Simulation summary

Within PBE0+D3(BJ), Cd6S4SeTe [P3m1] is found to have a calculated electronic band gap of 1.23 eV.
Within HSE06@PBE, Ge2SSe [Pm] is found to have a calculated electronic band gap of 1.57 eV. As measured, Ge2SSe (alloy, Pnma) has a band gap of 1.28 eV (optical absorption).
VScBr6 [P-31m] (uniaxial ε_[1-100] = +2%, ε⊥ = 0) was studied in rVV10, where its calculated electronic band gap equals 0.00 eV.
ZnMg2O3 [I4/mmm] (-1.6% equibiaxial strain in (001)) was studied in PBE0@PBE, where its calculated electronic band gap equals 5.08 eV.
CsB2C6 [Amm2] was studied in DFT-PBE, where its calculated electronic band gap equals 0.00 eV.
anatase-type tin(IV) oxide was studied in HSE06@PBE, where its calculated electronic band gap equals 3.25 eV. When SnO2 (phase not stated) is measured, the band gap is 3.6 eV (macroscopic bulk).
wurtzite AlP [P63mc] (-3.6% biaxial strain in the (11-20) plane) was studied in PBE0@PBE, where its calculated electronic band gap equals 2.55 eV. Experiment gives unstrained AlP (F-43m) a band gap of 2.5 eV (4 K, excitonic edge of the indirect gap).
GaSc4Y3N8 [Pmmm] (-1% uniaxial deformation along [100]) was studied in DFT-PBEsol (remark: doubtful: the gap is so narrow that the bands may be crossed or inverted), where its calculated electronic band gap equals 0.07 eV.
Li2PbSrH6 [P4/mmm] was studied in DFT-PBEsol (remark: doubtful: the gap is so narrow that the bands may be crossed or inverted), where its calculated electronic band gap equals 0.07 eV.
NiPdGeSi [P4mm] (-0.8% equibiaxial strain in (100)) was studied in RPBE, where its calculated electronic band gap equals 0.00 eV.
Within DFT-PBE, AlNO4 [P3221] is found to have a calculated electronic band gap of 5.66 eV.
PtGa2 [P4/mmm] was studied in DFT (LDA), where its calculated electronic band gap equals 0.00 eV. In the lab, PtGa2 (CaF2 type, Fm-3m) shows a band gap of 0 eV (a metal, no gap).
Within r2SCAN+rVV10, wurtzite magnesium telluride [P63mc] (+2.4% equibiaxial strain in (11-20)) is found to have a calculated electronic band gap of 2.83 eV. Measurements on unstrained MgTe (β, wurtzite, P63mc) find a band gap of 3.49 eV (direct).
Within DFT-PBE, zirconium titanate (ZrTiO4) [I-4m2] ((001) in-plane biaxial strain of +2%, no out-of-plane cell relaxation) is found to have a calculated electronic band gap of 2.16 eV. Experimentally, unstrained ZrTiO4 (alloy, Pbcn) has a band gap of 3.65 eV (diffuse reflectance at room temperature).
Within DFT-HSE06, indium(II) sulfide (InS) [P63/mmc] (relaxed from P63/mmc) is found to have a calculated electronic band gap of 1.65 eV. Experiment gives InS (orthorhombic, Pnnm) a band gap of 1.9 eV.
Within DFT (LDA), an ultrathin sheet of ZrHfSeS3O2 is found to have a calculated electronic band gap of 0.89 eV.